Compound & Symmetry & Case & experiment & Theory & Remark & Result \\
\hline
Cd5SSe3Te & Imm2 & - & - & r²SCAN+rVV10 & - & electron band mass 0.10 m_e \\
AsTaF$_{8}$ & Cmmm, #65 & - & - & PBE+D3(BJ) & doubtful & harmonic mean of the directional hole effective masses 2.675 m_e \\
TaCr2MoN4 & Pmm2 & - & - & PW91 & - & theoretical band-gap energy 0.0 eV \\
InBNSb & Cm, #8 & - & - & LDA & - & cell volume per atom 17 A^3/atom \\
strontium hafnium sulfide SrHfS$_{6}$ & - & two-dimensional (2D) nanosheet & - & r2SCAN & doubtful & work function 6.2 eV \\
tungsten molybdenum nitride WMoN$_{2}$ & Cc, #9 & - & - & MACE-MPA-0 (machine-learned potential) & doubtful & softest optical mode frequency at q = 0 (negative if unstable) 71.88 cm^-1 \\
YAlN2 & I41/amd & - & - & PBE & - & unit cell dimension a 4.738 Å; cell length c 8.581 Å; mass per unit volume 4.963 g cm⁻³; average nearest-neighbor distance 2.046 Å \\
GaScGeO & R$\bar{3}$m, #166 & - & - & MACE-MPA-0 (machine-learned potential) & doubtful: it relaxed to a cell whose proportions differ from the given one's by over 8% & softest optical mode frequency at q = 0 (negative if unstable) 61.46 cm^-1 \\
intermetallic AlCu & Pm$\bar{3}$m, #221 & at 6 GPa & - & r2SCAN & - & density of electronic states g(E) within roughly 0.2 eV on either side of the Fermi level 0.271 states/eV per atom \\
Ge$_{2}$N$_{2}$O & Cmc2$_{1}$, #36 & +2% biaxial strain in the (001) plane & - & HSE03 & - & theoretical minimum vertical band gap 3.509 eV \\
RbLaMn4As4 & C2/m & +6.75% shear strain between [010] and [001] & - & MACE-MPA-0 (machine-learned potential) & - & strain energy E$_{s}$ 11.60 meV/atom; shear stress σ$_{s}$ 2.795 GPa \\
AlN & Fm-3m & +1.6% biaxial strain in the (111) plane, other dimensions held & AlN (F-43m): smallest direct gap = 5.93 eV (film, spectroscopic ellipsometry) & HSE06 & - & theoretical minimum vertical band gap 6.718 eV \\
Cu$_{2}$SeTe & P$\bar{6}$m2, #187 & - & - & PBEsol & without LO-TO splitting & maximum zone-center phonon frequency (no LO-TO splitting) 188 cm^-1 \\
double perovskite Sr2AlTaO6 & Fm-3m & - & - & revTPSS & - & cell volume per atom 12 A^3/atom \\
PbSiCSn & R3m & - & - & r²SCAN+rVV10 & - & formation energy from the elements 0.5 eV/atom \\
BiSnSbTe$_{4}$ & - & two-dimensional (2D) nanosheet & - & revPBE & - & ionization energy 5.0 eV \\
PbSnSi$_{2}$O$_{8}$ & Pmmm, #47 & on the lattice of SnGeSi2O8 & - & PBEsol & - & average nearest-neighbor distance 1.786 Å; average Pb-site bond length (6 nearest neighbors) 2.037 Å \\
GdAgCu5 & R-3m & - & - & PBE+U & - & cell volume per atom 16 A^3/atom \\
HfSSe & - & sheet, -1.6% uniaxial strain along a shortest lattice vector & - & SCAN & - & ionization energy 5.8 eV \\
lead aluminum titanium oxide PbAl$_{2}$TiO$_{6}$ & P4/mmm, #123 & - & - & SCAN & doubtful & electron band mass 1.20 m_e \\
rutile-type ZrO$_{2}$ & P4$_{2}$/mnm, #136 & - & ZrO2 (phase not stated): band gap = 5.8 eV & PBEsol & - & theoretical band-gap energy 3.4 eV \\
Be3ZnO4 & Amm2 & - & - & PBE & - & theoretical minimum vertical band gap 3.653 eV \\
anatase TiO2 & I41/amd & -1% biaxial strain in the (001) plane & unstrained TiO2 (anatase, I41/amd): static permittivity = 31 & PBEsol & - & static relative permittivity 41 \\
AgAlO8Pt3 & #160 & -1% biaxial strain in the (0001) plane & - & PBEsol & - & electron band mass 1.00 m_e \\